BaMnF4 in Cmc21 / revPBE+D3 (remark: in its own antiferromagnetic order) / net magnetic moment μ: 0.00 μB/atom
CuHg(SeO3)2 in P21/c / SCAN / a-axis lattice constant: 7.557 Å / lattice constant b: 10.443 Å / unit-cell parameter c: 7.478 Å / unit-cell angle β: 94.68 degrees
CrB-type PrNi / LAK / average volume per atom: 23.8 Å³ per atom; vs experiment: volume = 22.06 Å³/atom (diffraction)
zircon-type YAsO4 in I41/amd, no. 141 / HSE06+D3 / a-axis lattice constant: 7.008 Å / unit-cell parameter c: 6.260 Å; vs experiment: a = 7.046, c = 6.289 Å (single crystal, single-crystal X-ray diffraction)